DFT results

Q: What does SCAN give for Al5SbAs4 (space group Immm)?
A: The D(E) averaged from about 0.2 eV below to about 0.2 eV above EF is 0.334 states/eV per atom.

Measurements on CuI (F-43m) find a highest zone-centre phonon of 133 cm⁻¹ (single crystal, 80 K, Raman).
Task: estimate the r2SCAN+D3(BJ) result for copper iodide (CuI) (space group C2/m) (remark: without LO-TO splitting).
Answer: highest phonon wavenumber at q = 0 (without LO–TO splitting) 241 cm^-1